## LaYRu4P4 (#123)
r²SCAN results
volume: 16.7 Å³ per atom

## Cs2CeGdS4 (#164)
r2SCAN+rVV10 results
volume: 30.3 Å³ per atom

## MgCoRh2N (#123)
r²SCAN results
volume: 12.4 Å³ per atom

## Tl2CeSbS4 (#74)
r2SCAN+rVV10 results
volume: 26.6 Å³ per atom

## C8H16Cl2CuHg2N8 (P-1)
r2SCAN+rVV10 results
volume: 11.6 Å³ per atom
measured: volume = 12.41 Å³/atom (293 K, diffraction)

## Cs2Sc2TiSe6 (#12)
r2SCAN+rVV10 results
volume: 29.4 Å³ per atom

## KSrFeCl5 (#15)
r2SCAN+U+rVV10 results
volume: 30.6 Å³ per atom

## GdScO2 (#166)
r²SCAN results
volume: 17.4 Å³ per atom